crystal, symmetry, case, theory, remark, result, measured
ordered Hf0.75Zr0.25S2, #25, -, SevenNet-l3i5+D3(BJ) (machine-learned potential), -, ΔE_f -1.49 eV/atom, -
LiAsO2, #99, -, DFT (PBE), doubtful: it includes the strain energy of another functional's geometry, ΔE_f -1.28 eV/atom, -
matlockite-type BaFCl, -, -, DFT (PBE), -, compression modulus 41 GPa, bulk modulus = 62 GPa
B2 TiCo, #221, -, r2SCAN meta-GGA, without LO-TO splitting, maximum zone-center phonon frequency (no LO-TO splitting) 244 cm-1, -
Na9Sn4, #63, -, DFT (PBEsol), -, DOS within ~0.4 eV of E_F 0.277 states/eV per atom, -
Cu5NiSn2, #6, -0.8% uniaxial strain along [001], DFT (PBEsol), -, theoretical bandgap energy 0.00 eV, -
Cs3MoF6, #225, at 15 GPa, vdW-DF-cx, -, maximum local spin moment 2.399 μB, -
NaLiAg2In4S8, #5, +1.5% biaxial strain in the (001) plane, CHGNet 0.3.0+D3(BJ) (machine-learned potential), -, E(ε) − E(0) 0.478 meV/atom; mean biaxial stress (tension positive) 0.189 GPa, -
Ba2TiSnO6, Amm2, +2.4% uniaxial strain along [001], DFT (PBEsol), -, a-axis lattice constant 8.003 Å; b 5.785 Å; length of lattice vector c 5.955 Å; mass density 6.472 g/cm3; avg. NN distance r_NN 2.125 Å; minimum first-shell coordination distance d_min of O 1.839 Å, -
Zn4TeSeS2, #8, -, Stillinger-Weber (force field), -, atomic volume 22.9 Å3/atom, -
MnInGaO4, R3m, on the lattice of CuInGaO4, r2SCAN meta-GGA, -, total magnetic moment per atom 0.71 μB/atom, -
W2Se3S, -, sheet, r2SCAN meta-GGA, doubtful, E_vac − E_VBM 5.61 eV, -
Cd3SeTe2, #119, -, Stillinger-Weber (force field), -, compression modulus 46 GPa, -
BaSrTi2O6, #123, +2.4% uniaxial strain along [100], rigid-ion Morse (force field), -, E(ε) − E(0) 5.131 meV/atom; uniaxial normal stress (compression negative) 5.423 GPa, -
PdRu3GeSi3, Pm, -, SevenNet-l3i5 (machine-learned potential), without LO-TO splitting, maximum zone-center phonon frequency (no LO-TO splitting) 396 cm-1, -
rhombohedral Al4C3, #166, -1.5% biaxial strain in the (0001) plane, WC, -, directionally averaged hole effective mass (harmonic mean) 0.752 m_e, -
wurtzite InP, #186, -, GFN1-xTB (tight binding), -, atomic volume 26.7 Å3/atom, InP (F-43m): volume = 25.03 Å³/atom (diffraction)
L10 FePd, P4/mmm, no spin, DFT (PBE), doubtful: it includes the strain energy of another functional's geometry, energy difference E − E(FM start) 860.2 meV per Fe atom, -
wurtzite AlN, -, +0.75% uniaxial strain along [11-20], DFT (PBEsol), -, avg. transverse strain ε_T -0.195 %, -
Zn2NBr, #62, -, MACE-MPA-0+D3(BJ) (machine-learned potential), without LO-TO splitting, maximum zone-center phonon frequency (no LO-TO splitting) 660 cm-1, -
stishovite (SiO2), #136, -, PBE+D2, doubtful: it includes the strain energy of another functional's geometry, total energy with respect to the P1 structure 49.66 meV/atom, -
Li2NbBiO6, #148, +3% biaxial strain in the (0001) plane, SevenNet-0 (machine-learned potential), -, atomic volume 12.2 Å3/atom, -
rock salt NbN, -, -, PBE+rVV10L, without LO-TO splitting, maximum zone-center phonon frequency (no LO-TO splitting) 391 cm-1, -
BeLu2P2S, #187, -, DFT (PBE), -, wavenumber of the lowest-lying optical phonon at the Brillouin zone centre (negative if imaginary) 12.41 cm-1, -